Simulation summary

[r²SCAN] beryllium cobalt oxide BeCo₂O₄ (Pnma), spin-unpolarized: cell volume per atom = 8.1 Å3/atom
[r²SCAN] Zn8Ti12N9 (P-3): cell volume per atom = 11.9 Å3/atom
[r2SCAN+rVV10] Hg13In4As12Se36 (C2): cell volume per atom = 30.0 Å3/atom
[r²SCAN] AgBiO2 (C2/c): cell volume per atom = 18.2 Å3/atom
[r2SCAN+U] titanium vanadium oxide TiVO₄ (P2/m): cell volume per atom = 11.3 Å3/atom
[r2SCAN+rVV10] SiC (R3m): cell volume per atom = 10.3 Å3/atom [measured: SiC (P3m1): volume = 10.34 Å³/atom (diffraction)]
[r²SCAN] tantalum carbide Ta₃C₂ (R3̄c): cell volume per atom = 12.8 Å3/atom
[r2SCAN+U] YFeGe₂O₇ (P2₁/c): cell volume per atom = 12.1 Å3/atom [measured: YFeGe2O7 (P21/m): volume = 12.26 Å³/atom (diffraction)]
[r²SCAN] TiCu5In2 (P4/mmm): cell volume per atom = 14.5 Å3/atom
[r²SCAN] Mo2AlC (P-6m2): cell volume per atom = 13.1 Å3/atom
[r²SCAN] intermetallic LiAu₂ (Cmcm): cell volume per atom = 16.1 Å3/atom
[HSEsol] calcium titanium nitride Ca₄TiN₄ (P1̄): cell volume per atom = 15.3 Å3/atom [measured: volume = 15.77 Å³/atom (diffraction)]
[r²SCAN] Th₂Ge₂AsTe (P4/nmm): cell volume per atom = 25.8 Å3/atom
[r²SCAN] strontium titanium tin oxide Sr₁₅Ti₁₆SnO₄₈ (I4mm): cell volume per atom = 12.0 Å3/atom
[r2SCAN+rVV10] Mg₄CdIn₂Ga₄O₈(PO₄)₄ (C2/m): cell volume per atom = 10.8 Å3/atom
[r2SCAN+rVV10] cesium tungsten sulfide CsWS₃ (C2/m): cell volume per atom = 28.8 Å3/atom
[r²SCAN] silver arsenide Ag₁₁As (C2/m), spin-unpolarized: cell volume per atom = 17.5 Å3/atom
[r2SCANh] monoclinic LaTaO₄: cell volume per atom = 13.6 Å3/atom [measured: volume = 13.63 Å³/atom (diffraction)]
[PBEsol] hafnium zirconium mercury carbide Hf₂Zr₂Hg₂C₃ (P3̄m1): cell volume per atom = 15.5 Å3/atom
[r²SCAN] intermetallic Zr₂Ag₂Al (I4/mmm): cell volume per atom = 19.0 Å3/atom
[r²SCAN] Ti₄₈Si₁₅Bi (P6̄m2): cell volume per atom = 15.6 Å3/atom
[r²SCAN] Ir2Si (Fm-3m): cell volume per atom = 14.7 Å3/atom
[r²SCAN] BaPbAl₄O₂(BO₃)₄ (P1̄): cell volume per atom = 12.7 Å3/atom
[r²SCAN] hafnium aluminum germanide HfAl₂Ge (I4/mmm): cell volume per atom = 16.9 Å3/atom
[r²SCAN] Y3Mg50Zr (P3m1): cell volume per atom = 23.4 Å3/atom
[r2SCAN+rVV10] Tl3CdICl4 (C2/m): cell volume per atom = 31.2 Å3/atom
[r²SCAN] intermetallic Ce₂Pt₆Ga (C2/m): cell volume per atom = 18.7 Å3/atom
[r2SCAN+rVV10] lithium bismuth sulfide Li₇BiS₂ (P4₁2₁2): cell volume per atom = 17.1 Å3/atom
[HSEsol] Ag₁₆PbMg₈Ge₇Se₃₂ (P4̄): cell volume per atom = 25.4 Å3/atom
[r²SCAN] calcium zirconium oxide Ca₃Zr₂O₇ (Cmc2₁): cell volume per atom = 13.5 Å3/atom
[r2SCAN+rVV10] yttrium cadmium selenide Y₂CdSe₄ (Cmc2₁): cell volume per atom = 25.3 Å3/atom
[r²SCAN] HfWNi6 (P63/mmc): cell volume per atom = 12.1 Å3/atom